compound, space group, case, theory, atomic volume [Å³/atom], observed
Ta3Mo, Immm, -, DFT-PBEsol, 17.0, -
Cu2O, Pn-3m, at 2 GPa, DFT-HSE06, 12.9, Cu2O (Pn-3m) at ambient pressure: volume 12.96 Å³/atom (diffraction)
CdHgS2, P-4m2, at 4 GPa, DFT-r2SCAN, 24.2, -
InRhTe2, R-3m, -, DFT-r2SCAN, 29.8, -
SnMoS4, Cm, -, r2SCAN+rVV10, 20.5, -
CdInGaSe2Te2, C2, at 2 GPa, PET-MAD-S 1.6 (machine-learned potential), 29.6, -
Sc2RuNi, P4/mmm, at 20 GPa, DFT-HSE06, 14.2, -
Co2Sn2Si, P-3m1, -, MS2, 16.6, -